Task: estimate the PBEsol+D3(BJ) result for MgSe (P63mc).
Answer: atomic volume 26 Å³/atom

Task: estimate the PBEsol result for rhombohedral InAlN₂ (indium aluminum nitride) (R3̄m) ((0001) in-plane biaxial strain of +0.5%).
Answer: atomic volume 11 Å³/atom

Task: estimate the PET-OMAD-S+D3(BJ) (machine-learned potential) result for WMoS4 (P-6m2).
Answer: atomic volume 16 Å³/atom

Task: estimate the EAM (force field) result for L12 AuCu₃ (Pm3̄m).
Answer: atomic volume 13 Å³/atom
Experimentally, it has a volume of 13.08 Å³/atom (diffraction).

Q: What does PET-OMat-S (machine-learned potential) give for orthorhombic ZrSi₂O₆ (C222) (pressure: 12 GPa)?
A: The atomic volume is 14 Å³/atom.

Task: estimate the r2SCAN result for trigonal Sn₃Pb₃Si₂ (tin lead silicide) (P3m1).
Answer: atomic volume 34 Å³/atom

Task: estimate the SevenNet-l3i5 (machine-learned potential) result for tetragonal Fe₃Co₂Ni intermetallic (P4/mmm) (remark: doubtful: it relaxed to a cell whose proportions differ from the given one's by over 8%).
Answer: atomic volume 11 Å³/atom

Task: estimate the TPSS result for Sn4Ge9Si3 (Cm) (-2% biaxial strain in the (100) plane).
Answer: atomic volume 25 Å³/atom